First-principles data

thallium chloride in F-43m, cubic
functional: PBE
mean electronic relative permittivity: 2.873
long-wavelength refractive index (mean over directions): 1.695
birefringence (extraordinary less ordinary index): 0.000
experiment: TlCl (Pm-3m): electronic permittivity = 5.1 (square of refractive index); TlCl (cubic, Pm-3m): refractive index = 2.198 (at 750 nm)

zincblende magnesium sulfide
functional: PBEsol
mean electronic relative permittivity: 4.119
long-wavelength refractive index (mean over directions): 2.030
birefringence (extraordinary less ordinary index): 0.000
experiment: MgS (Fm-3m): refractive index = 2.268 (at 589 nm, 298 K); MgS (rock-salt, Fm-3m): electronic permittivity = 5.11

rock-salt lithium bromide, +5.4% shear strain between [001] and [110]
functional: PBEsol
mean electronic relative permittivity: 3.547
long-wavelength refractive index (mean over directions): 1.883
experiment: unstrained LiBr (Fm-3m): electronic permittivity = 3.16 (square of refractive index); unstrained LiBr (cubic, Fm-3m): refractive index = 1.778 (single crystal, at 1000 nm, 298 K)

alumina in R-3, rhombohedral
functional: PBEsol
mean electronic relative permittivity: 3.202
long-wavelength refractive index (mean over directions): 1.790
birefringence (extraordinary less ordinary index): -0.043
experiment: Al2O3 (phase not stated): electronic permittivity = 3.13, refractive index = 1.76 (at 760 nm), size of the birefringence = 0.008

GaBP2 in P-4m2
functional: RPBE+D3
remark: doubtful
mean electronic relative permittivity: 10.64

fluorite-type strontium chloride, +2.25% shear strain between [110] and [001]
functional: PBE+D3(BJ)
mean electronic relative permittivity: 2.877
long-wavelength refractive index (mean over directions): 1.696
experiment: unstrained SrCl2 (Fm-3m): refractive index = 1.65 (at 589 nm); unstrained SrCl2 (fluorite, Fm-3m): electronic permittivity = 2.72 (low temperature)

CdHgBe$_{2}$S$_{4}$ in P3m1, trigonal, -0.75% uniaxial strain along [0001]
functional: PBEsol
remark: doubtful
mean electronic relative permittivity: 6.780

chalcopyrite zinc silicon arsenide, -1% biaxial strain in the (100) plane
functional: PBEsol
remark: doubtful
mean electronic relative permittivity: 12.93
long-wavelength refractive index (mean over directions): 3.595
experiment: unstrained ZnSiAs2 (I-42d): electronic permittivity = 10.475 (along c); unstrained ZnSiAs2 (chalcopyrite, I-42d): refractive index = 3.19 (at 10600 nm)

α-PbO2-type titanium dioxide
functional: PBEsol
mean electronic relative permittivity: 7.512
long-wavelength refractive index (mean over directions): 2.741
experiment: TiO2 (anatase, I41/amd): refractive index = 2.54 (at 589 nm, mean of principal indices); TiO2 (rutile, P42/mnm): electronic permittivity = 7.33 (low temperature)

tin dioxide in P6$_{3}$mc, hexagonal, +4.5% biaxial strain in the (0001) plane, other dimensions held
functional: PBE+D3(BJ)
remark: doubtful
mean electronic relative permittivity: 4.786
experiment: unstrained SnO2 (P42/mnm): electronic permittivity = 4.05 (average over crystal directions)

ScInSe$_{3}$ in P3m1, trigonal
functional: PBE+D3(BJ)
remark: doubtful
mean electronic relative permittivity: 7.746
long-wavelength refractive index (mean over directions): 2.783

strontium titanate in Amm2, orthorhombic
functional: PBEsol
mean electronic relative permittivity: 6.248
long-wavelength refractive index (mean over directions): 2.500
experiment: SrTiO3 (Pm-3m): electronic permittivity = 6.1 (from refractive index squared), refractive index = 2.3853 (at 640 nm)

AlInN$_{2}$ in Cm, monoclinic, +1.5% biaxial strain in the (001) plane, other dimensions held
functional: r2SCAN+D3(BJ)
mean electronic relative permittivity: 5.684
long-wavelength refractive index (mean over directions): 2.384

WMoS4 in P-6m2, +2.4% biaxial strain in the (0001) plane, other dimensions held
functional: PBE+D3(BJ)
remark: doubtful
mean electronic relative permittivity: 12.38
long-wavelength refractive index (mean over directions): 3.519

alpha-cristobalite-like carbon dioxide
functional: PBEsol
mean electronic relative permittivity: 3.309
long-wavelength refractive index (mean over directions): 1.819
birefringence (extraordinary less ordinary index): 0.004
experiment: CO2 (solid, Pa-3): refractive index = 1.41 (at 589 nm)

PbHgS$_{2}$ in R3m, rhombohedral
functional: PBE+D3(BJ)
remark: doubtful
mean electronic relative permittivity: 17.70
long-wavelength refractive index (mean over directions): 4.207